Simulation summary

orthorhombic As1 S1 Sc1 in Pnma by r²SCAN -> magnetization M 0.0 Bohr magnetons per atom
trigonal C3 Hf2 Ti1 in P-3m1 by r²SCAN -> magnetization M 0.0 Bohr magnetons per atom
tetragonal In2 Ni1 O4 in P4122 by HSE -> maximum phonon frequency ω_max at Γ (HSE06, no NAC) 673 cm-1
orthorhombic Ga1 Na1 Sb4 in Pnma, temperature: 300 by r2SCAN+rVV10 -> κL along c at room temperature (r2SCAN-BTE) 0.48 W/(m·K)
Li5Mn4Ga5CrTe15 in Cm by r²SCAN (remark: the magnetic order is undecided) -> magnetization M 0.1 Bohr magnetons per atom
tetragonal germanium phosphide in P42/m by r²SCAN -> formation energy from the elements 0.0 eV atom⁻¹ [measured: GeP (C2/m): formation enthalpy = -24.3 kJ/mol (give or take 0.016, relative to white phosphorus, at 298 K, from the dissociation pressure)]
Ba2ZrNbO6 in Fm-3m by G₀W₀@r2SCAN -> reduction in band dispersion at EF by G₀W₀ corrections to r²SCAN 9 %, occupied bandwidth from G₀W₀ on top of r²SCAN 0.55 eV, quasiparticle residue ZF at the Fermi surface in G₀W₀ starting from r2SCAN 0.60
trigonal strontium metatantalate in P-31m by HSE -> ε∞ 3.55, lowest zone-centre optical mode frequency 25 cm-1, highest phonon frequency at Γ with the non-analytical term correction 782 cm-1
KLiZnSbP in P4/nmm, (110) surface by r2SCAN+rVV10 (remark: perhaps lowered by a distortion) -> surface energy σ 0.6 J m⁻²
triclinic B2 C4 Cl1 F27 O1 S1 Si1 in P1 by r2SCAN+D4 -> calculated density 2.17 g/cm^3, energy relative to competing phases 11 meV atom⁻¹
rhombohedral F6 Pb1 Ra1 in R-3 by r²SCAN -> shear modulus 22 GPa, modulus of elasticity 56 GPa
WO3 in P6cc, temperature: 300 by Boltzmann equation in the hybrid HSE06 -> orientationally averaged κph at room temperature from the BTE with HSE06 force constants 6.16 W/(m·K), lattice thermal conductivity along the least conductive direction at room temperature (BTE, HSE06) 3.42 W/(m·K), lattice thermal conductivity anisotropy ratio κ_max/κ_min at room temperature (BTE, HSE06) 3.41, average fractional linewidth Γ/ω at room temperature from the HSE06 phonon BTE 1.79 %, off-diagonal fraction κOD/κL at room temperature from phonon Boltzmann transport at the HSE06 level 11.19 %
HfMn6GaSn5 in P-6m2 by r2SCAN+DMFT at 600 K with a fixed double counting -> relative change in resistivity for a tenfold reduction in the assumed scattering rate 1 %, paramagnetic-state power factor at 600 K from dynamical mean-field theory 0.0 μW/(cm K²), paramagnetic-state electron thermal conductivity at 600 K from dynamical mean-field theory 6.7 W/(m·K)
tetragonal B2 Nb2 Re1 in P4/mbm by GGA-PBEsol -> shear modulus 202 GPa, modulus of elasticity 497 GPa
inverse spinel nickel gallate in Imma by r2SCAN+U+rVV10 -> calculated direct gap Eg^dir 2.04 eV, calculated SOC-corrected band gap 2.04 eV [measured: NiGa2O4 (alloy, Fd-3m): band gap = 3.8 eV (film, spectroscopic ellipsometry)]
orthorhombic B4 N1 Ti5 Zn1 in Pmmm by r²SCAN -> magnetization M 0.0 Bohr magnetons per atom
monoclinic B4 Fe1 V2 W2 in C2/m by r²SCAN -> bulk modulus K 305 GPa
CoVO4 in Cc by r2SCAN+U -> shear modulus 90 GPa, modulus of elasticity 233 GPa
Na2CaCrRe2B6P12 in Cm by HSE -> calculated electronic band gap 1.1 eV
hexagonal La2 O9 Si3 in P63/m by r2SCAN0 -> formation energy from the elements -3.4 eV atom⁻¹
orthorhombic Hf1 O4 Se1 in Pnma by r2SCAN, of the electrons alone, at long wavelengths -> optical anisotropy Δn 0.112, refractive index n 1.909
tetragonal Cd4 Na1 O4(0 0 1) surface in I4/m by GGA-PBEsol -> surface energy σ 0.4 J m⁻²
trigonal Cu1 Sc1 Te2 in P3m1, temperature: 900, bands: hse06, carriers: electrons, doping: 19 by AMSET without the carriers' screening of phonons (r2SCAN's bands fitted to HSE06's, with spin-orbit coupling) -> thermoelectric power from AMSET for 10¹⁹ electrons/cm³ at 900 K -369 μV K⁻¹, AMSET-calculated power factor (PF) at 900 K, maximised over electron concentration 43.4 μW/(cm K²), maximum n-type power factor along the best axis at 900 K (AMSET) 63.2 μW/(cm K²), best-to-worst-axis S²σ ratio at 900 K from AMSET, at the electron concentration that maximizes the best-axis S²σ 14.2, maximum n-type thermoelectric figure of merit at 900 K for an assumed κL 1.76
rhombohedral Ge1 In2 Se2 Si1 in R3m by HSE06+D3 -> magnetization M 0.0 Bohr magnetons per atom